Simulation summary

Q: What does SCAN give for wurtzite CdS [P63mc]?
A: The volume is 25.1 Å³/atom.
Experiment gives it a volume of 25.12 Å³/atom (diffraction).

Q: What does BLYP give for chalcopyrite AgGaS2 (remark: without LO-TO splitting)?
A: The highest zone-center phonon is 308 cm-1.
In experiments on it, the highest zone-centre phonon is 368.3 cm⁻¹ (E(TO) mode).

Q: What does HSE06+D3 give for galena (PbS)?
A: The highest phonon at Γ with LO-TO splitting is 235 cm⁻¹ and the LO phonon at Γ is 235 cm⁻¹.
Measurements on it find a zone-centre LO phonon of 212 cm⁻¹ (NaCl type, 300 K).

Q: What does r2SCAN+rVV10 give for CsOs2O6 [Fd-3m] (remark: in its own antiferromagnetic order)?
A: The magnetic moment is 0.00 μB/atom.

Task: estimate the r2SCAN, harmonic result for wurtzite ZnO [P63mc].
Answer: highest phonon at Γ with LO-TO splitting 567 cm⁻¹
In the lab, it shows a zone-centre LO phonon of 72 meV (hexagonal, 300 K).

Task: estimate the DFT-PBEsol result for RbCu2VS4 [Ama2].
Answer: formation energy -0.85 eV/atom

Task: estimate the vdW-DF-cx result for rocksalt EuS [Fm-3m].
Answer: spin moment of Eu 6.67 μB

Task: estimate the optB86b-vdW result for cubic CaZrO3 [Pm-3m].
Answer: volume 13.9 Å³/atom
Experiment gives CaZrO3 (Pm-3m) a volume of 12.99 Å³/atom (diffraction).

Q: What does DFT-r2SCAN give for CuAs2O4 [P42/mbc] (remark: with HSE06's ε∞)?
A: The highest phonon at Γ with LO-TO splitting is 784 cm⁻¹.

Q: What does PET-OMATPES (a learned potential that was trained on r2SCAN), at its own relaxed structure and not DFT's give for CsCl-type ScPd?
A: The volume is 18.0 Å³/atom.
Measurements on it find a volume of 17.69 Å³/atom (diffraction).

Q: What does r2SCANh give for B2 RuGa [Pm-3m]?
A: The lattice constant a is 2.990 Å.
When it is measured, a = 3.01 Å (CsCl type).

Q: What does r2SCAN+rVV10 give for monoclinic K2WO4 [C2/m]?
A: The lattice constant a is 12.291 Å, the lattice constant b is 6.006 Å, the lattice constant c is 7.434 Å and the cell angle β is 115.11 degrees.
When K2WO4 (C2/m) is measured, a = 12.39, b = 6.105, c = 7.56 Å (crystal structure determination, on the paper's own axes).

Q: What does rVV10 give for Nb2SnC MAX phase [P63/mmc]?
A: The elastic constant C33 is 242 GPa, the elastic constant C44 is 93.4 GPa and the elastic constant C66 is 74.1 GPa.

Task: estimate the revPBE+D3 result for holmium orthoferrite (HoFeO3).
Answer: volume 11.2 Å³/atom
As measured, it has a volume of 11.22 Å³/atom (diffraction).

Task: estimate the vdW-DF3-opt2 result for PbVO3Cl [Pnma].
Answer: calculated least direct gap 2.13 eV
As measured, PbVO3Cl (Pnma) has a band gap of 2.25 eV (powder, diffuse reflectance).

Task: estimate the revPBE+D3 result for monoclinic Ga2O3.
Answer: volume 10.8 Å³/atom
In the lab, it shows a volume of 10.44 Å³/atom (273 K, diffraction).

Task: estimate the DFT-r2SCAN result for γ'-MoC.
Answer: lattice constant a 3.025 Å and lattice constant c 10.562 Å
In the lab, it shows a = 2.932, c = 10.97 Å (γ′, hexagonal, x-ray diffraction).

Q: What does vdW-DF2 give for CsCl-type GdRh?
A: The magnetic moment is 3.48 μB/atom.
Measurements on GdRh (phase not stated) find a saturation moment per atom of 3.3 μB (4.2 K).

Q: What does rVV10 give for monoclinic RbAuCl4 [C2/c]?
A: The lattice constant a is 12.205 Å, the lattice constant b is 5.765 Å, the lattice constant c is 9.859 Å and the cell angle β is 101.39 degrees.
As measured, it has b = 5.902 Å (crystal structure determination, on the paper's own axes).

Q: What does r2SCAN+D4 give for tetragonal CuFeSe2 [P-42m] (remark: in its own antiferromagnetic order)?
A: The magnetic moment is 0.00 μB/atom.

Task: estimate the HSE06+D3 result for rocksalt EuTe (remark: without LO-TO splitting).
Answer: highest zone-center phonon 117 cm-1
When EuTe (Fm-3m) is measured, the highest zone-centre phonon is 109.5 cm⁻¹ (film, 5 K, far-infrared transmission).

Q: What does PBE+U give for cubic perovskite TlMnCl3 [Pm-3m]?
A: The bulk modulus is 32 GPa.

Q: What does vdW-DF2 give for W5B21 [P63/m]?
A: The formation energy is -0.14 eV/atom.

Task: estimate the r2SCAN+D3 result for monoclinic Li2WO3(TeO3) [P2_1/c].
Answer: volume 11.9 Å³/atom
Experimentally, it has a volume of 12.21 Å³/atom (293 K, diffraction).